Computed values

α-AgSbS2 (C2/c, no. 15) by HSE06 => computed direct gap Eg^dir 2.14 eV, computed band gap including spin-orbit coupling 1.96 eV [experiment: band gap = 1.7 eV (miargyrite)]
MnMo5Ta6 (Immm, no. 71) by r²SCAN => shear modulus of elasticity 88 GPa, Young's modulus 231 GPa
SbAs3Te6 (Cm, no. 8) by r2SCAN+rVV10 => net spin moment 0.00 Bohr magnetons per atom
P2O3F4 (203) surface (Cmcm, no. 63) by r2SCAN+rVV10 (remark: perhaps lowered by a distortion) => surface energy γ 0.06 J m⁻²
FeO (I4/mmm, no. 139) by r2SCAN+U => V/N 10.4 Å³/atom [experiment: FeO (R-3m): volume = 10.04 Å³/atom (12 K, diffraction)]
VPrO3 (P21/c, no. 14) by r2SCAN+U => shear modulus of elasticity 78 GPa, Young's modulus 206 GPa
Fe2Mg2O5 (Cmcm, no. 63) by r²SCAN => maximum atomic magnetic moment μ_max 3.81 μB, saturation magnetization 0.00 T, energy gain of the FM state over the most stable alternative spin configuration -75.4 meV per magnetic atom
Sn5Nb6 (101) surface (Immm, no. 71) by r²SCAN => surface energy γ 1.48 J m⁻²